{"compound": "indium sesquitelluride (In2Te3)", "space_group": "P1", "system": "Sn_In (4-fold site), 1 in 14", "method": "r²SCAN+D3(BJ)", "remark": "doubtful: the cells may differ in a second way, such as a distortion that only some of them made, so their differences needn't come from the stated change", "computed widest gap near the Fermi level [eV]": 0.260, "computed gap between filled and empty levels [eV]": 0.000, "experimental value": "undoped In2Te3 (α, F-43m): band gap 1.2 eV (0 K)"}
{"compound": "InN6Sc2Y3", "space_group": "P2/m", "method": "DD-RSH-CAM", "computed widest gap near the Fermi level [eV]": 1.584, "computed gap between filled and empty levels [eV]": 1.584}
{"compound": "CuAlTe2", "space_group": "I-42d", "method": "AM05", "computed widest gap near the Fermi level [eV]": 1.140, "computed gap between filled and empty levels [eV]": 1.140, "experimental value": "band gap 2.06 eV (chalcopyrite, 300 K)"}
{"compound": "BrHNa2O", "space_group": "P2_1/m", "system": "neutral Va_Br, 30-atom cell", "method": "GGA-PBEsol", "remark": "doubtful: the moment doesn't fit the electron count, so bands are partly filled on this k-mesh", "computed widest gap near the Fermi level [eV]": 2.521, "computed gap between filled and empty levels [eV]": 0.000}
{"compound": "ZrTiGe4O12", "space_group": "C2", "system": "neutral Ge vacancy (site 1 of 2), 36-atom cell", "method": "GGA-PBEsol", "remark": "doubtful", "computed widest gap near the Fermi level [eV]": 1.097}
{"compound": "HgPbTe4Zn2", "space_group": "Pmm2", "system": "neutral Va_Te (next to 1 Hg, 1 Pb and 2 Zn), 32-atom cell", "method": "GGA-PBEsol", "computed widest gap near the Fermi level [eV]": 0.716, "computed gap between filled and empty levels [eV]": 0.716}
{"compound": "BaLi2SiTe4", "space_group": "I-42m", "system": "neutral Si_Li, 32-atom cell", "method": "LDA", "computed widest gap near the Fermi level [eV]": 0.597, "computed gap between filled and empty levels [eV]": 0.000}
{"compound": "CN4Si2", "space_group": "Pc", "method": "PBEsol+U+SOC", "computed widest gap near the Fermi level [eV]": 4.330, "computed gap between filled and empty levels [eV]": 4.330}
{"compound": "AgGeLaTe3", "space_group": "P2_1/m", "method": "GGA-PBEsol", "computed widest gap near the Fermi level [eV]": 0.814, "computed gap between filled and empty levels [eV]": 0.814}
{"compound": "montroydite (mercury oxide)", "space_group": "Pnma", "system": "Co_Hg, 1 in 16", "method": "RS-DDH", "computed widest gap near the Fermi level [eV]": 1.752, "computed gap between filled and empty levels [eV]": 1.752, "net spin moment of the cell [μB]": 3, "largest spin moment on one atom [μB]": 2.533, "experimental value": "undoped HgO (Pnma): band gap 2.19 eV (powder, photoconductivity)"}
{"compound": "Ba2O6SnTi", "space_group": "Pmm2", "system": "As_O (site 1 of 5), 1 in 24", "method": "HSE06", "computed widest gap near the Fermi level [eV]": 1.214, "computed gap between filled and empty levels [eV]": 1.214, "net spin moment of the cell [μB]": 1, "largest spin moment on one atom [μB]": 0.414}
{"compound": "CaMn2Bi2", "space_group": "P-3m1", "system": "neutral Mn vacancy, 30-atom cell", "method": "r²SCANh", "computed widest gap near the Fermi level [eV]": 0.308, "computed gap between filled and empty levels [eV]": 0.000, "net spin moment of the cell [μB]": 5, "largest spin moment on one atom [μB]": 4.395}
{"compound": "PbCO2Cl", "space_group": "C2/m", "method": "GW (G0W0 from r²SCAN)", "computed widest gap near the Fermi level [eV]": 5.185, "computed gap between filled and empty levels [eV]": 5.185}
{"compound": "Na2O3Pd", "space_group": "C2/m", "system": "Ca_Na (site 2 of 3), 1 in 12", "method": "r²SCAN", "remark": "doubtful: a missing or small moment may come from starting with too little spin, or none", "computed widest gap near the Fermi level [eV]": 1.318, "computed gap between filled and empty levels [eV]": 0.000}
{"compound": "scandium orthoaluminate perovskite", "system": "Se_Al, 1 in 8", "method": "GGA-PBEsol", "remark": "doubtful", "computed widest gap near the Fermi level [eV]": 1.919}
{"compound": "MgSSeZn", "space_group": "Pm", "system": "Br_Se (site 3 of 4), 25% Br", "method": "HSE06", "computed widest gap near the Fermi level [eV]": 2.515, "computed gap between filled and empty levels [eV]": 0.000}
{"compound": "CaCu2S2", "space_group": "P-3m1", "system": "O_S, 1 in 18", "method": "HSE06", "computed widest gap near the Fermi level [eV]": 2.394, "computed gap between filled and empty levels [eV]": 2.394}
{"compound": "antiperovskite rubidium auride oxide", "system": "Cd_Au, 1 in 7", "method": "HSE06", "computed widest gap near the Fermi level [eV]": 0.844, "computed gap between filled and empty levels [eV]": 0.000}
{"compound": "KAlC2O6", "space_group": "R-3", "system": "N substituting for O, 4.17% N", "method": "HSE03", "computed widest gap near the Fermi level [eV]": 3.538, "computed gap between filled and empty levels [eV]": 3.538, "net spin moment of the cell [μB]": 1, "largest spin moment on one atom [μB]": 0.461}
{"compound": "Cu2HgS4Si", "space_group": "Pmn2_1", "system": "Tl_Hg, 1 in 4", "method": "LDA", "computed widest gap near the Fermi level [eV]": 0.463, "computed gap between filled and empty levels [eV]": 0.000}
{"compound": "GaS6Y3", "space_group": "Cmc2_1", "system": "In_Ga, 1 in 4", "method": "DD-r²SCANH", "computed widest gap near the Fermi level [eV]": 3.544, "computed gap between filled and empty levels [eV]": 3.544, "experimental value": "undoped GaS6Y3 (Cmc21): band gap 2.88 eV (powder, optical absorption edge)"}
{"compound": "Mg2O4Pd", "space_group": "Imma", "system": "neutral Va_Mg (4-fold site), 56-atom cell", "method": "HSE06", "remark": "doubtful", "computed widest gap near the Fermi level [eV]": 1.266}
{"compound": "InAl3B2As6", "space_group": "P1", "system": "Zn substituting for B (site 1 of 2), 1 in 8", "method": "HSE06", "computed widest gap near the Fermi level [eV]": 0.856, "computed gap between filled and empty levels [eV]": 0.000}
{"compound": "AuI4NaO12", "space_group": "P1", "system": "Si_I (site 2 of 4), 1 in 8", "method": "GGA-PBEsol", "remark": "doubtful", "computed widest gap near the Fermi level [eV]": 1.425, "experimental value": "undoped AuI4NaO12 (P1): band gap 2.6 eV"}
{"compound": "wurtzite GaN", "space_group": "P63mc", "system": "Bi substituting for Ga, 1 in 18", "method": "DD-RSH-CAM", "computed widest gap near the Fermi level [eV]": 2.107, "computed gap between filled and empty levels [eV]": 2.107, "experimental value": "undoped GaN (wurtzite, P63mc): band gap 3.42 eV (300 K)"}
{"compound": "InAl3Te4", "space_group": "P63mc", "method": "r²SCAN+D3(BJ)", "computed widest gap near the Fermi level [eV]": 1.103, "computed gap between filled and empty levels [eV]": 1.103}
{"compound": "Al5As8Ga3", "space_group": "Pm", "system": "Si_Al (site 2 of 5), 1 in 10", "method": "PBEsol+D3(BJ)", "computed widest gap near the Fermi level [eV]": 0.995, "computed gap between filled and empty levels [eV]": 0.000}
{"compound": "AtLa3O4", "space_group": "P4/mmm", "system": "Lu_La (4-fold site), 1 in 12", "method": "DD-RSH-CAM", "computed widest gap near the Fermi level [eV]": 4.242, "computed gap between filled and empty levels [eV]": 4.242}
{"compound": "IrRbTe2", "space_group": "R-3m", "system": "Ru_Ir, 1 in 7", "method": "HSE06", "remark": "doubtful", "computed widest gap near the Fermi level [eV]": 0.851}
{"compound": "Cd3Mg3Se4Te2", "space_group": "P3m1", "method": "TASK", "computed widest gap near the Fermi level [eV]": 1.949, "computed gap between filled and empty levels [eV]": 1.949}
{"compound": "CsHgRbSn", "space_group": "Amm2", "system": "neutral Va_Cs, 32-atom cell", "method": "r²SCAN50", "remark": "doubtful", "computed widest gap near the Fermi level [eV]": 1.846, "computed gap between filled and empty levels [eV]": 1.846, "net spin moment of the cell [μB]": 1}
{"compound": "Ag2FeS4Sn", "space_group": "Fmm2", "system": "Ge_Sn, 1 in 4", "method": "HSE06", "computed widest gap near the Fermi level [eV]": 1.484, "computed gap between filled and empty levels [eV]": 1.484, "net spin moment of the cell [μB]": 0.000, "largest spin moment on one atom [μB]": 3.401}